DFT results

When electron carriers in Sr3MoO6 (P2_1/c) is calculated with HSE06 + SOC, the (PF/τ)_max (300 K, abs(S) ≥ 100 μV/K) is 12 ×10¹⁰ W/(m K² s). We ran HSE06 on the C_i defect in a-GeO2 (mean across sites) (remark: this method missed its lab check; a learned potential made the glass; only 1 of 6 sites gave a value) and found that its vertical defect level above Ev, charge state -1 to -2 is 6.59 eV and its vertical trap depth below the conduction band edge for q = -1 → -2 is -1.44 eV. When Pt2ZrSi (Cmcm) is calculated with r2SCAN, the quadrupole asymmetry parameter for silicon is 0.26. We ran r2SCAN on PdRuF6 (R-3) and found that its 1D u_rms(Pd) at 298 K is 0.093 Å, its 1D u_rms(Ru) at 298 K is 0.086 Å and its 1D u_rms(F) at 298 K is 0.122 Å. When TaRuRhIn (F-43m) is calculated with r2SCAN, the modulus of rigidity is 48.1 GPa, the E is 135 GPa and the A^U is 6.1. We ran r2SCAN + SOC on Mn3Al5 (Cmmm) and found that its magnetocrystalline anisotropy coefficient is 0.031 MJ/m³ and its magnetocrystalline anisotropy (MCA) is 0.0073 meV per magnetic atom. We ran r2SCAN on gold-197 Mössbauer spectra of Mg8Pd2Au (Immm) and found that its ΔEQ(Au) is 1.40 mm/s, its EFG tensor eigenvalue Vzz for Au is 12.0 ×10²¹ V/m² and its quadrupole asymmetry parameter for gold is 0.80. We ran r2SCAN on Mo2NiPt (Pmmn) and found that its EFG tensor eigenvalue Vzz for Pt is 7.96 ×10²¹ V/m² and its quadrupole asymmetry parameter for platinum is 0.11. When ScTaPt4 (C2/m) is calculated with r2SCAN, the EFG tensor eigenvalue Vzz for Ta is -6.66 ×10²¹ V/m² and the quadrupole asymmetry parameter for tantalum is 0.15. We ran r2SCAN on Na2SiO3 (Cmc21) (remark: signs depend on the cell's orientation) and found that its NLO coefficient d33 is -0.16 pm/V, its NLO coefficient d31 is 0.07 pm/V and its NLO coefficient d32 is 0.04 pm/V. We ran r2SCAN on MgIr2Sn (P4/mmm) and found that its Ir NQCC (absolute value) is 348 MHz and its highest ν_NQR(Ir) is 182 MHz. We ran r2SCAN on OsSeS (P2_1/c) and found that its EFG tensor eigenvalue Vzz for Os is 12.4 ×10²¹ V/m², its quadrupole asymmetry parameter for osmium is 0.93, its Os NQCC (absolute value) is 258 MHz and its highest ν_NQR(Os) is 146 MHz. We ran r2SCAN+rVV10 on Ba6Au2I3Br (C2/m) and found that its electron occupation of the 5p subshell per barium atom is 6.0, its occupied Ba 5p band centre relative to the VBM is -14.55 eV, its electron occupation of the 5d subshell per gold atom is 9.8, its occupied Au 5d band centre relative to the VBM is -4.52 eV, its electron occupation of the 5p subshell per iodine atom is 5.7 and its occupied I 5p band centre relative to the VBM is -5.00 eV. When the Ba_Zr defect in BaZrN2 (P4/nmm) (defect formation energy minimized over growth conditions) is calculated with r2SCAN with HSE06 band edges, the formation energy (EF = Eg/2) is 2.43 eV. When Sr2AgBi (Fm-3m) is calculated with r2SCAN+rVV10, the density of states at the Fermi level with spin-orbit coupling is 0.02 per eV per atom. We ran r2SCAN on the 197Au Mössbauer spectrum of Mg2AuIn8 (P4/mmm) and found that its ΔEQ(Au) is 0.16 mm/s, its EFG tensor eigenvalue Vzz for Au is 1.48 ×10²¹ V/m² and its quadrupole asymmetry parameter for gold is 0.00. We ran r2SCAN on gold-197 Mössbauer spectra of Mg5Au4Zn4 (I4/m) and found that its ΔEQ(Au) is 1.13 mm/s, its EFG tensor eigenvalue Vzz for Au is 10.4 ×10²¹ V/m² and its quadrupole asymmetry parameter for gold is 0.42. When the Si_V defect in columbite-type MgV2O6 (defect formation energy minimized over growth conditions) is calculated with r2SCAN with HSE06 band edges (remark: further charges may be stable), the formation energy E_f of the defect with charge 0 for a Fermi level at the top of the valence band is 2.66 eV and the formation energy E_f of the defect with charge -1 for a Fermi level at the top of the valence band is 4.03 eV. When PbO-type FeSe is calculated with HSE06+D3 (remark: D3 may have made this false; it relaxed far from the starting structure), the mean atomic volume is 20.5 A^3/atom. Experimentally, it has a volume of 19.65 Å³/atom (293 K, diffraction). We ran r2SCAN + SOC on positive charge carriers (holes) in LaNb3O9 (P2_1/m) (remark: The holes are so heavy that they may hop rather than move in bands, which the calculation assumes) and found that its thermopower at 300 K for a doping level of 1e+21 cm⁻³ is 196 μV K⁻¹. We ran r2SCAN on NbAuGa (P21/m) and found that its Au NQCC (absolute value) is 44.0 MHz and its highest ν_NQR(Au) is 22.0 MHz. When electron carriers in 33R-SiC is calculated with HSE06 + SOC, the thermopower at 600 K for a doping level of 1e+18 cm⁻³ is -602 μV K⁻¹, the thermopower at 600 K for a doping level of 1e+19 cm⁻³ is -404 μV K⁻¹, the thermopower at 600 K for a doping level of 1e+20 cm⁻³ is -214 μV K⁻¹ and the thermopower at 600 K for a doping level of 1e+21 cm⁻³ is -67 μV K⁻¹. When titanium-site vanadium in Ruddlesden–Popper Sr3Ti2O7 (defect formation energy minimized over growth conditions) is calculated with r2SCAN with HSE06 band edges, the formation energy (EF = Eg/2) is -0.63 eV. We ran r2SCAN+rVV10 on the 197Au Mössbauer spectrum of BaGdAuSe2S (Cmcm) and found that its ΔEQ(Au) is -0.62 mm/s, its EFG tensor eigenvalue Vzz for Au is -5.52 ×10²¹ V/m² and its quadrupole asymmetry parameter for gold is 0.58.